Task: estimate the DFT (PBE) result for cubic CoSb₂ (space group Pa3̄, No. 205).
Answer: bulk modulus 97 GPa

Task: estimate the PET-OMAD-S (machine-learned potential) result for trigonal ordered Sn₀.₁₂₅Ge₀.₈₇₅ (space group P3m1, No. 156).
Answer: volume 24.2 Å^3/atom

Q: What does DFT (PBEsol) give for InGaNAs (space group P3m1) (+2% biaxial strain in the (0001) plane, other dimensions held)?
A: The ⟨dNN⟩ is 2.218 angstrom, the shortest Ga–neighbor distance in the first coordination shell is 1.923 angstrom and the maximum distance from Ga to its first-shell neighbors is 2.472 angstrom.

Task: estimate the r2SCAN meta-GGA result for trigonal Ag₃Bi₂SbS₆ (space group P3̄m1, No. 164) (remark: doubtful).
Answer: theoretical Eg^dir 1.032 eV

Q: What does DFT-LDA give for CaMgSi₂O₆ diopside?
A: The volume is 10.6 Å^3/atom.
Measurements on it find a volume of 10.98 Å³/atom (diffraction).

Task: estimate the HSE06 hybrid DFT result for trigonal ordered Al₀.₅In₀.₅GaO₃ (space group P3̄m1, No. 164) ((0001) biaxial strain, ε∥ = +1%, ε⊥ = 0).
Answer: theoretical bandgap energy 3.73 eV

Task: estimate the LAK result for Li2Fe2PAs (space group P4mm) (spins ferromagnetic).
Answer: density of electronic states g(E) within roughly 0.4 eV on either side of the Fermi level 0.531 states/eV per atom, spin polarization ratio near the Fermi energy -6.86 % and largest local spin magnetic moment μ_spin 2.374 μB

Task: estimate the DFT (PBEsol) result for cubic GdLaPd₄ (space group F4̄3m, No. 216) (+1% (001) biaxial strain).
Answer: crystal density 10.53 g/cc, ⟨dNN⟩ 2.851 angstrom, shortest La–neighbor distance in the first coordination shell 3.156 angstrom, maximum distance from La to its first-shell neighbors 3.331 angstrom and lattice strain perpendicular to the (001) planes -1.291 %

Q: What does HSE06@PBE give for a two-dimensional structure of ordered SnS₀.₅Se₀.₅ (uniaxially strained in-plane by +0.8%, normal to a shortest lattice vector)?
A: The IP is 4.66 eV.

Task: estimate the DFT (PBE) result for NaLaSn2O6 (space group P4/mmm) (remark: doubtful).
Answer: mh* (harmonic average over directions) 2.062 m₀

Task: estimate the rigid-ion Morse (force field) result for tetragonal MgCr₂O₄ (space group I4₁/amd, No. 141) (+2% (001) biaxial strain) (remark: doubtful).
Answer: ΔE vs. the undeformed cell 5.464 meV/atom and mean in-plane stress (negative in compression) 4.053 GPa

Task: estimate the GLLB-SC result for GeSi2O6 (space group C2) (-4.5% biaxial strain in the (001) plane).
Answer: mh* (harmonic average over directions) 2.431 m₀

Q: What does PBE+D3(BJ) give for trigonal ZrSeTe (space group P3m1, No. 156)?
A: The volume is 26.5 Å^3/atom.

Q: What does GFN1-xTB (tight binding) give for orthorhombic ordered Sn₀.₂₅Si₀.₂₅Ge₀.₅ (space group Pmm2, No. 25) (external pressure of 2 GPa)?
A: The volume is 24.9 Å^3/atom.

Task: estimate the r2SCAN meta-GGA result for orthorhombic ordered Hf₀.₇₅Zr₀.₂₅O₂ (space group Amm2, No. 38).
Answer: maximum distance from Zr to its first-shell neighbors 2.071 angstrom

Task: estimate the DFT (PBE) result for orthorhombic CsPbBr₃ (space group Amm2, No. 38).
Answer: mh* (harmonic average over directions) 0.216 m₀
When CsPbBr3 (Pnma) is measured, the hole mass is 0.24 m_e (single crystal, angle-resolved photoelectron spectroscopy).

Q: What does PET-OMat-S (machine-learned potential) give for monoclinic ordered In₀.₅Ga₀.₂₅Al₀.₂₅Sb₀.₂₅As₀.₇₅ (space group Cm, No. 8) (uniaxial [100] strain of -1.5%)?
A: The ΔE vs. the undeformed cell is 1.733 meV/atom and the axial stress under uniaxial loading (tensile positive) is -1.309 GPa.

Q: What does PBE+D3(BJ) give for Mo2Se3Te (space group P3m1) (-1% biaxial strain in the (0001) plane)?
A: The electron band mass is 0.49 m₀.

Task: estimate the rVV10 result for TaWO4 (space group P-6m2) (+0.75% biaxial strain in the (0001) plane).
Answer: lattice strain perpendicular to the (0001) planes -0.396 %

Task: estimate the CHGNet 0.3.0 (machine-learned potential) result for orthorhombic HfTi₂VO₈ (space group Pmmm, No. 47).
Answer: lowest q = 0 optical phonon frequency ν_opt (minus sign if imaginary) -254.7 cm^-1

Task: estimate the DFT (PBEsol) result for monoclinic RuNi₃Si₄ (space group Pm, No. 6).
Answer: mean Ru-site bond distance (CN = 6) 2.400 angstrom

Q: What does PET-OMAD-S+D3(BJ) (machine-learned potential) give for tetragonal LuTaO₄ (space group P4̄m2, No. 115) (external pressure of 5 GPa)?
A: The volume is 10.4 Å^3/atom.
Experimentally, LuTaO4 (P2/c) at ambient pressure has a volume of 11.92 Å³/atom (diffraction).

Task: estimate the DFT (PBEsol) result for orthorhombic ordered Ge₀.₂₅Si₀.₇₅O₂ (space group Cmmm, No. 65).
Answer: εs 11.5

Q: What does DFT (PBE) give for KLi6BiO6 (space group R-3m)?
A: The lowest q = 0 optical phonon frequency ν_opt (minus sign if imaginary) is 78.66 cm^-1, the orientationally averaged electronic relative permittivity εr,∞ is 3.832 and the long-wavelength index of refraction (isotropic average) is 1.958.